First-principles data

Compound	Space group	Case	Method	Atomic volume [Å^3/atom]	observed
zinc-blende SiGe	F-43m	-	DFT-PBE	22	-
Al₆NbTi	C2/m	-2% isotropic strain within the (100) plane	DFT (LDA)	15	-
CuSe	P4₂/mmc	-	PET-OMAD-S (machine-learned potential)	20	CuSe (P63/mmc): volume 19.31 Å³/atom (diffraction)
Ge₃CO₈	C2	-	DFT-PBEsol	12	-
Sb2SiO5	Cmc21	-	SevenNet-l3i5 (machine-learned potential)	14	-
CdRbGeAs₂	P1̄	-3.6% uniaxial strain parallel to [100]	PET-MAD-S 1.6 (machine-learned potential)	27	unstrained CdRbGeAs2 (P-1): volume 27.30 Å³/atom (173 K, diffraction)
CdZnSn2Sb4	Aem2	-	DFT-PBE	35	-
Te₂SeO₉	P3̄m1	16 GPa	PET-OMat-S (machine-learned potential)	12	-
wurtzite InP	P6₃mc	-	GFN1-xTB (tight binding)	27	InP (F-43m): volume 25.41 Å³/atom (diffraction)
Ta2O5	Pmmn	+2% biaxial strain in the (100) plane	CHGNet 0.3.0+D3(BJ) (machine-learned potential)	14	unstrained Ta2O5 (Pmmm): volume 12.73 Å³/atom (diffraction)
M'-type TaGdO₄	-	+3% isotropic strain within the (100) plane	DFT-PBEsol	13	unstrained TaGdO4 (P2/c): volume 12.61 Å³/atom (diffraction)
ZnHgSSe	R3m	-2% uniaxial strain along [11-20]	Stillinger-Weber (force field)	24	-
RbAuO2	Cmcm	-	DFT-PBE	23	volume 20.89 Å³/atom (diffraction)
beta-Sn	I41/amd	-	PBE+D2	27	volume 27.05 Å³/atom (diffraction)
Ni₄Pd	R3̄m	spin-unpolarized	DFT-PBEsol	11	-
FeRu	Cmmm	16 GPa	PET-OMat-S (machine-learned potential)	12	-